First-principles data

1. TaV2MoS6 (tantalum vanadium molybdenum sulfide) in R3, No. 146: GGA-PBEsol (remark: not the ground state) DOS near EF (about ±0.2 eV) 0.628 states/eV per atom, spin polarisation near the Fermi level 47.38 %, largest atomic spin magnetic moment 1.364 Bohr magnetons
2. ordered GeTe0.5Se0.5, 2D form, uniaxially strained by +2% along a shortest lattice vector: RPBE (remark: doubtful) ionization potential 4.38 eV
3. BiBrInP, 2D form, strained +2% along both in-plane axes: GGA-PBE (remark: without LO-TO splitting) highest optical phonon frequency at Γ 244 cm⁻¹
4. Mg-Pt-Pd compound Mg2PtPd in Fm-3m, No. 225, +0.5% [111] uniaxial strain: LDA DOS near EF (about ±0.2 eV) 0.356 states/eV per atom, avg. Fermi velocity vF 7.952 10⁵ m/s
5. L12 NbZn3 in Pm-3m: WC DOS near EF (about ±0.2 eV) 0.338 states/eV per atom, avg. Fermi velocity vF 5.556 10⁵ m/s, VRH shear modulus G 86.49 GPa, E_VRH 216.5 GPa, second-order elastic constant C11 222.9 GPa, second-order elastic constant C12 106.2 GPa
6. lead titanate in Pm-3m, No. 221, pressurized to 20 GPa: CHGNet 0.3.0 (machine-learned potential) polycrystalline longitudinal sound velocity 6.469 km s⁻¹, polycrystalline shear wave velocity 3.099 km s⁻¹, Debye temperature (elastic) 460.9 K; vs measured: PbTiO3 (P4mm) at ambient pressure: Debye temperature 337 K (polycrystal, calorimetric, specific heat)
7. Al2AsIn4N4P in Cm, No. 8, +2% [010] uniaxial strain: LDA E_strain 2.615 meV per atom, longitudinal stress in uniaxial tension (+) or compression (−) 2.512 GPa
8. Ga4O3 in P21/m: PBE+D3(BJ) avg. 1NN shell distance (Ga site) 2.123 Å
9. SrSbSe3 in R-3: PET-OMAD-S+D3(BJ) (machine-learned potential) second-order elastic constant C44 3.33 GPa, Voigt-Reuss-Hill Poisson ratio ν_VRH 0.379
10. Li-Ir compound LiIr in P-6m2, No. 187, strained +4.5% in shear between [0001] and [11-20]: GGA-PBEsol average nearest-neighbor distance ⟨dNN⟩ 2.616 Å, minimum distance from Ir to its nearest neighbors 2.616 Å, d_max from Ir to its first coordination shell 2.713 Å
11. W2MoN3 (tungsten molybdenum nitride) in P3m1, No. 156, ε_biax = +1% in the (0001) plane: AM05 (remark: doubtful) E_strain 3.112 meV per atom
12. ordered Ge0.125Si0.875 in Cm, No. 8: GGA-PBEsol volume per atom 20.4 A^3/atom
13. Cu2O in Pn-3m, -0.75% biaxial strain in the (001) plane: GGA-PBEsol E_strain 0.232 meV per atom, mean in-plane stress σ∥ (positive = tensile) -0.308 GPa
14. diamond cubic Si in Fd-3m: SCAN calculated min. direct gap 2.857 eV; vs measured: smallest direct gap 3.5 eV (298 K, at zone centre)
15. Ag-Al compound AgAl in P-6m2, No. 187, +1.6% [0001] uniaxial strain: GGA-PBEsol volume per atom 16.4 A^3/atom; vs measured: unstrained AgAl (R-3m): volume 17.18 Å³/atom (diffraction)
16. PtS2Se2V in P2/m, No. 10: PBE+D3(BJ) volume per atom 18.7 A^3/atom